Simulation summary

When ordered Zr<sub>0.5</sub>Ti<sub>0.5</sub>O<sub>2</sub> (space group #31) is calculated with DFT-PBE, the unit cell dimension a is 3.933 Å, the unit cell dimension b is 6.281 Å and the c-axis lattice parameter is 9.355 Å. When a C dopant on a N site (site 2 of 2) in δ3-MoN (1 of 16 replaced) is calculated with DFT-r2SCAN, the density of states N(E) averaged over approximately E<sub>F</sub> ± 0.4 eV is 0.384 states/eV per atom. We ran DFT-PBE on Au(111) surface (space group #229) (7.5 Å thick) and found that its work function Φ is 4.99 eV. In the lab, Au (Fm-3m) shows a work function of 5.31 eV ((111) face). When Ge substituting for As (next to 4 Al) in InGa2Al2As5 (space group R3m) (20% Ge) is calculated with r2SCANh (remark: doubtful: the step to a band edge, which was taken from another method's bands, may not hold here), the calculated energy gap between occupied and unoccupied states is 0.000 eV. We ran DFT-r2SCAN on As<sub>3</sub>GaIn<sub>2</sub>(11-20) surface (space group #156) (6.3 Å thick) and found that its ionization potential (IP) is 5.16 eV. When As<sub>3</sub>BIn<sub>2</sub>(100) surface (space group #44) (9.8 Å thick) is calculated with RPBE, the conduction band minimum below the vacuum level is 3.94 eV. When a P dopant on an O site (site 4 of 6) in CdO<sub>6</sub>Zn<sub>5</sub> (space group #156) (1 of 18 replaced) is calculated with DFT (LDA), the total spin moment per cell is 1 μ_B and the maximum spin magnetic moment on a single atom is 0.541 μ_B. When a neutral Se vacancy in NbWSe2Te2 (space group P-6m2) (24-atom cell, from the pure elements) is calculated with PET-OMAD-S (machine-learned potential) (remark: doubtful: it includes the strain energy of another functional's geometry), the E<sub>form</sub> is 2.83 eV. We ran DFT (LDA) on NbSi<sub>4</sub>W (space group #12) (remark: doubtful: it includes the strain energy of another functional's geometry) and found that its formation enthalpy is -0.49 eV/atom. We ran DFT-PBE on GaLiTe<sub>2</sub>(11-20) surface (space group #160) (11.0 Å thick) and found that its specific surface energy is 0.16 J/m2. We ran DFT-PBEsol on ordered Sn<sub>0.5</sub>Ge<sub>0.5</sub>S<sub>1.25</sub>Se<sub>0.75</sub> (space group #8) and found that its excess enthalpy over a mechanical mixture of Cm Sn<sub>4</sub>S<sub>5</sub>Se<sub>3</sub> and Cm Ge<sub>4</sub>S<sub>5</sub>Se<sub>3</sub> is 11.23 meV per atom. We ran SevenNet-l3i5 (machine-learned potential) on cubic antiperovskite Cu<sub>3</sub>NPd and found that its mean atomic volume is 11.7 Å^3/atom. We ran DFT-PBE on NiRuSi<sub>2</sub>Zr (space group #22) and found that its mean atomic volume is 14.7 Å^3/atom. We ran PBE0@PBE on a 2D sheet of IIn (space group #63) (N = 2 layers) and found that its calculated bandgap energy is 2.87 eV. When SrCaC2O6 (space group Pmc21) is calculated with DFT-PBEsol (remark: doubtful: it includes the strain energy of another functional's geometry), the formation enthalpy is -2.37 eV/atom. When Heusler GaLiPd<sub>2</sub>(110) surface (10.5 Å thick) is calculated with DFT (LDA), the density of states N(E) averaged over approximately E<sub>F</sub> ± 0.2 eV is 0.354 states/eV per atom. When C<sub>3</sub>GeSi<sub>3</sub>Sn(11-20) surface (space group #156) (6.8 Å thick) is calculated with DFT-PBE, the specific surface energy is 0.84 J/m2. When K substituting for Ba in BaPbSSe (space group R3m) (1 in 7) is calculated with DFT-PBE (remark: doubtful), the total spin moment per cell is 0.101 μ_B and the maximum spin magnetic moment on a single atom is 0.005 μ_B. When AgCu<sub>2</sub>Ni (space group #119) is calculated with MACE-MPA-0 (machine-learned potential), the formation enthalpy is 0.14 eV/atom. When Br substituting for S in a sheet of WS2 (1 in 24) is calculated with DFT-PBEsol (remark: doubtful), the work function Φ is 3.97 eV. When a 2D sheet of ordered Mg<sub>0.5</sub>Hg<sub>0.5</sub>Br<sub>2</sub> is calculated with DFT-PBEsol, the ionization potential (IP) is 7.03 eV. When Hf substituting for Sc in La3Sc (space group Imm2) (20% Hf) is calculated with DFT-r2SCAN, the density of states N(E) averaged over approximately E<sub>F</sub> ± 0.4 eV is 1.540 states/eV per atom. When the (11-20) surface of PdNi (space group R-3m) (8.1 Å film) is calculated with EAM (force field), the specific surface energy is 1.76 J/m2. When CrN<sub>2</sub>W(110) surface (space group #107) (5.9 Å thick) is calculated with DFT-PBE (remark: doubtful), the mean nearest-neighbour (NN) spacing is 1.937 Å, the slab thickness between the outermost nuclei is 4.332 Å and the minimum interatomic distance is 1.800 Å. We ran DFT-r2SCAN on a Cd dopant on a Ga site in AlAsGaN (space group #156) (1 of 9 replaced) and found that its density of states N(E) averaged over approximately E<sub>F</sub> ± 0.4 eV is 0.129 states/eV per atom. When PbPdRuZn(110) surface (space group #99) (11.4 Å thick) is calculated with PW91, the density of states N(E) averaged over approximately E<sub>F</sub> ± 0.2 eV is 0.591 states/eV per atom. When F<sub>6</sub>NiRb<sub>2</sub>(110) surface (space group #225) (5.9 Å thick) is calculated with DFT-PBEsol, the calculated bandgap energy is 1.76 eV. We ran DFT-PBEsol on a (001) film of CuAuSn (about 13 Å thick ({001} on the underlying tetragonal axes), with In for the outermost Sn) and found that its work function Φ is 4.35 eV. We ran DFT-PBE on AlAsIn<sub>2</sub>P<sub>2</sub>(100) surface (space group #44) (8.3 Å thick) (remark: doubtful: the k-points may have missed a band edge, or a crossing of bands) and found that its conduction band minimum below the vacuum level is 3.88 eV. We ran DFT-PBEsol on GeN<sub>4</sub>Si<sub>2</sub>(010) surface (space group #11) (5.9 Å thick) and found that its conduction band minimum below the vacuum level is 4.55 eV. When Pt3Se4Te2 (space group C2/m) is calculated with r2SCAN+rVV10, the density of states N(E) averaged over approximately E<sub>F</sub> ± 0.2 eV is 0.221 states/eV per atom. We ran r2SCAN+rVV10 on a Cd dopant on a Zn site (site 2 of 2) in ordered Mg<sub>0.25</sub>Zn<sub>0.75</sub>Te (space group #25) (1 of 12 replaced) (remark: doubtful: it includes the strain energy of another functional's geometry) and found that its energy of substitution is 0.08 eV.